Computed values

| crystal | space group | case | functional | remark | maximum zone-center phonon frequency (no LO-TO splitting) [1/cm] | experiment |
|---|---|---|---|---|---|---|
| CuAu-I ordered Ga0.5In0.5As | No. 115 | (001) plane strained biaxially by +0.5% | DFT (PBEsol) | without LO-TO splitting | 234 | - |
| HgBeS2 | P3m1 | - | DFT (LDA) | doubtful; without LO-TO splitting | 607 | - |
| trigonal Se | P3121 | - | DFT (PBE) | without LO-TO splitting | 230 | highest zone-centre phonon = 236 cm⁻¹ (chain-structured selenium, powder, Raman spectroscopy) |
| PbSi4Ge5 | No. 44 | - | SevenNet-0 (machine-learned potential) | without LO-TO splitting | 387 | - |
| AlSbO2Se2 | No. 65 | - | PET-OMat-S (machine-learned potential) | without LO-TO splitting | 749 | - |
| In3AuSn | Cm | - | PET-OMat-S (machine-learned potential) | doubtful; without LO-TO splitting | 127 | - |
| WNi2Cu | Fm-3m | - | EAM (force field) | without LO-TO splitting | 242 | - |
| CdHgSSe | No. 156 | +2% biaxial strain in (0001), no Poisson relaxation | DFT (LDA) | without LO-TO splitting | 245 | - |
| Li2HfMoO6 | No. 5 | - | PET-OMAD-S (machine-learned potential) | without LO-TO splitting | 745 | - |
| WO3 | Pm-3m | -1.5% biaxial strain in the (001) plane | DFT (PBE) | without LO-TO splitting | 605 | - |
| GeSiO4 | C2221 | -0.5% biaxial strain in the (010) plane | DFT (PBEsol) | without LO-TO splitting | 1088 | - |
| lonsdaleite silicon | - | - | DFT (LDA) | without LO-TO splitting | 516 | highest zone-centre phonon = 516 cm⁻¹ (4-layer polytype, powder, Raman at room temperature) |
| YInN2 | R-3m | - | DFT (PBE) | without LO-TO splitting | 528 | - |
| Bi2TlAlO6 | No. 123 | - | CHGNet 0.3.0 (machine-learned potential) | without LO-TO splitting | 854 | - |
| ordered Hf0.5Ti0.5C | No. 123 | - | PET-MAD-S 1.6 (machine-learned potential) | without LO-TO splitting | 640 | - |
| wurtzite InSb | P63mc | +1.2% uniaxial strain along [11-20] | DFT (PBE) | without LO-TO splitting | 166 | unstrained InSb (F-43m): highest zone-centre phonon = 184.8 cm⁻¹ |
| δ-AuSn | No. 194 | (11-20) plane strained biaxially by -1.5% | DFT (PBEsol) | without LO-TO splitting | 178 | - |
| YTlO3 | R32 | on the lattice of YInO3 | SevenNet-0 (machine-learned potential) | without LO-TO splitting | 572 | - |
| YGaO3 | C2/m | - | MACE-MPA-0+D3(BJ) (machine-learned potential) | without LO-TO splitting | 685 | - |
| α-quartz beryllium fluoride | - | - | DFT (PBEsol) | without LO-TO splitting | 859 | - |
| RuCoAl2 | P4/mmm | - | DFT (PBEsol) | without LO-TO splitting | 387 | - |
| Co3Ni4Cu | P3m1 | - | MACE-MPA-0 (machine-learned potential) | without LO-TO splitting | 274 | - |
| InAlNAs | Pmm2 | - | PET-MAD-S 1.6 (machine-learned potential) | without LO-TO splitting | 558 | - |
| CaLaTa2O6 | No. 225 | - | MACE-MPA-0 (machine-learned potential) | without LO-TO splitting | 677 | - |
| ordered InAs0.5Sb0.5 | No. 156 | +3% biaxial strain in (0001), no Poisson relaxation | SevenNet-l3i5 (machine-learned potential) | without LO-TO splitting | 191 | - |
| HfSSe | No. 156 | (0001) plane strained biaxially by +3% | r²SCAN+D3(BJ)-ATM | without LO-TO splitting | 287 | - |
| PbTi2SnS6 | P4/mmm | - | MACE-MPA-0 (machine-learned potential) | without LO-TO splitting | 394 | - |
| Au2Pb | Fd-3m | -1.6% biaxial strain in the (001) plane | PET-OMAD-S (machine-learned potential) | without LO-TO splitting | 180 | - |
| Ti3AlN | Pm-3m | - | DFT (PBE) | without LO-TO splitting | 628 | - |
| α-gallium(III) nitride | - | +1.2% uniaxial deformation along [1-100] | PET-OMAD-S (machine-learned potential) | without LO-TO splitting | 672 | unstrained GaN (P63mc): highest zone-centre phonon = 692 cm⁻¹ (300 K, inelastic x-ray scattering) |
| HfWO4 | No. 31 | - | PET-OMat-S (machine-learned potential) | doubtful: it relaxed to a cell whose proportions differ from the given one's by over 8%; without LO-TO splitting | 762 | - |
| Pb2TiZrO6 | P4/mmm | - | DFT (PBE) | without LO-TO splitting | 761 | - |